DFT results

We ran PBEsol+D3(BJ)-ATM+SOC on C2H5AsO2 in P1 (at 4 GPa) and found that its volume is 9 Å³ per atom.
We ran r²SCAN on NiO in #166 (uniaxially strained by +0.75% along [1-100]) (remark: doubtful) and found that its electron effective mass is 1.06 electron masses.
When TiP2O6F2 in #147 (under 0.5 GPa pressure) is calculated with HSE06+D3, the change in volume is -2.141 %.
When IrIn6O12 in #148 (uniaxially strained by +1% along [0001]) is calculated with r²SCAN, the mean transverse strain is -0.324 %.
We ran r²SCAN on Mo2Zn2C in #194 and found that its density of states within about 0.2 eV of the Fermi level is 0.733 states/eV per atom.
We ran LDA on Co3Pt5 in #123 and found that its volume is 13 Å³ per atom.
We ran SevenNet-0 (machine-learned potential) on Ir7Cd in #225 (keeping the Ir7Ga lattice) and found that its shear modulus (Hill average) is 72.97 GPa, its Young's modulus (Hill average) is 203.9 GPa, its elastic constant C11 is 377.3 GPa, its elastic constant C12 is 308.0 GPa, its elastic constant C44 is 119.5 GPa and its Poisson's ratio (Hill average) is 0.397.
When SnGe3Se3Te in #38 is calculated with r²SCAN, the computed smallest direct gap is 0.562 eV.
We ran rev-vdW-DF2 on Sn3TiS4Se4 in #10 and found that its volume is 24 Å³ per atom.
When Pt2AgCuAl6 in #156 is calculated with MACE-MPA-0 (machine-learned potential), the elastic constant C44 is 46.13 GPa, the Poisson's ratio (Hill average) is 0.318, the longitudinal speed of sound in a polycrystal is 4.878 km/s, the transverse speed of sound in a polycrystal is 2.520 km/s and the elastic Debye temperature is 331.5 K.
We ran r2SCAN+D3(BJ) on HfZrV2Se8 in P2/m (at 2 GPa) and found that its density of states within about 0.4 eV of the Fermi level is 0.389 states/eV per atom, its spin polarisation near the Fermi level is 65.93 % and its largest spin moment on one atom is 1.449 μB.
We ran HSE on PbSnS2 in Amm2 (remark: doubtful: it includes the strain energy of another functional's geometry) and found that its formation energy is -0.5 eV per atom.
When Ni4Cu5 in #139 is calculated with r²SCAN, the formation energy is 0.0 eV per atom.
We ran MS2 on In3AlN3Sb in #156 and found that its computed band gap is 0.0 eV.
We ran r²SCAN on Rh3PtCu3 in #160 (keeping the Co3PtCu3 lattice) and found that its density of states within about 0.2 eV of the Fermi level is 1.122 states/eV per atom.
We ran HSE on Ga2Al4N3P3 in Cm and found that its volume is 15 Å³ per atom.
When InFeGaF6 in C2 (spins parallel) is calculated with HSE, the magnetic moment is 0.4 μB per atom.
We ran SG4 on K2BaSiSe4 in #121 and found that its formation energy is -1.1 eV per atom.
When ZrCo5 in #216 is calculated with PET-OMat-S (machine-learned potential) (remark: without LO-TO splitting), the highest zone-center phonon is 343 cm⁻¹.
We ran GGA-PBEsol on Ca2IrGaO6 in #12 (+1.5% (010) biaxial strain) and found that its density of states within about 0.2 eV of the Fermi level is 0.545 states/eV per atom, its spin polarisation near the Fermi level is -34.92 %, its largest spin moment on one atom is 0.888 μB, its energy relative to the unstrained cell is 4.619 meV/atom and its mean in-plane stress, positive in tension is 4.580 GPa.
When Au2CuSn4 in #12 (under 2 GPa pressure) is calculated with GGA-PBEsol, the computed band gap is 0.0 eV.
When TiV2Mo in #225 is calculated with HSE, the formation energy is 0.0 eV per atom.
When SrAg3Al2 in #191 is calculated with MS-PBEl, the volume is 21 Å³ per atom.
We ran LDA on VMoS2Te2 in #160 and found that its density of states within about 0.2 eV of the Fermi level is 0.362 states/eV per atom, its spin polarisation near the Fermi level is -57.80 % and its largest spin moment on one atom is 0.711 μB.
When S in #15 is calculated with rev-vdW-DF2, the volume is 24 Å³ per atom. When it is measured, the volume is 25.31 Å³/atom (163 K, diffraction).
We ran SevenNet-0 (machine-learned potential) on BaAg2IrF8 in #10 (+1.5% (100) biaxial strain) and found that its volume is 17 Å³ per atom.
We ran GGA-PBEsol on In2Ga3P4Sb in #8 (uniaxially strained by +1.2% along [010]) and found that its electron effective mass is 0.06 electron masses.
When Rh8AgAu in #10 is calculated with r2SCAN+SOC, the density of states within about 0.2 eV of the Fermi level is 1.205 states/eV per atom.
When FeAl in #62 is calculated with SevenNet-0 (machine-learned potential), the formation energy is -0.3 eV per atom. In the lab, FeAl (Pm-3m) shows a formation enthalpy of -50 kJ/mol (thermochemical measurement).
We ran SevenNet-l3i5 (machine-learned potential) on In4NAs3 in #156 (uniaxially strained by +3% along [0001]) and found that its volume is 26 Å³ per atom.
When SnMo2Se8 in #164 is calculated with rev-vdW-DF2, the volume is 29 Å³ per atom.
We ran r²SCAN on Pt2NiRu3 in #160 (keeping the Pt2NiAl3 lattice) and found that its mean distance to the nearest neighbour is 2.448 Å and its mean distance from the Ru site to its first shell of neighbours is 2.739 Å.